* VNdO₃ in Pm-3m: v2-sregTM (remark: doubtful) largest local magnetic moment (spin contribution) 3.188 μB
* K2NiF4-type NiLa₂O₄, +2% biaxial strain in the (001) plane, other dimensions held: DFT (r2SCAN) largest local magnetic moment (spin contribution) 1.673 μB, E_strained − E_unstrained 10.07 meV atom⁻¹, mean in-plane stress (negative in compression) 6.224 GPa [experiment: unstrained NiLa2O4 (phase not stated): ordered moment = 1.68 μB (for Ni, neutron diffraction)]
* copper niobate in P4₂/mnm: HSE12 largest local magnetic moment (spin contribution) 0.821 μB
* double perovskite RuLuBa₂O₆, started as P-1: hybrid DFT (HSE06) (remark: not the ground state) largest local magnetic moment (spin contribution) 2.141 μB, E − E(Fm-3m) 0.00 meV atom⁻¹ [experiment: ordered moment = 2.06 μB (for Ru, by neutron diffraction)]
* CsScMnI6 in P312: WC largest local magnetic moment (spin contribution) 4.389 μB
* C16H24Br4CuN2 in C2: HSE06+D3 largest local magnetic moment (spin contribution) 0.549 μB
* UGeO4 in I41/amd: DFT (r2SCAN) largest local magnetic moment (spin contribution) 1.984 μB
* C10H24Cu2N4O8 in P-1, at 2 GPa: PBEsol+U+SOC (remark: not the ground state) largest local magnetic moment (spin contribution) 0.667 μB, magnitude of the largest atomic orbital magnetic moment 0.075 μB
* uranium nitride bromide in P4/nmm: r2SCAN+D3(BJ) largest local magnetic moment (spin contribution) 1.615 μB
* Cr₂OSeBr₂ in Pmmn, at 1 GPa: DFT (r2SCAN) largest local magnetic moment (spin contribution) 2.878 μB
* Pr2PdZnO6 in R-3: DFT (r2SCAN) largest local magnetic moment (spin contribution) 1.815 μB
* CoLiAs₂O₇ in C2: DFT (r2SCAN) largest local magnetic moment (spin contribution) 3.090 μB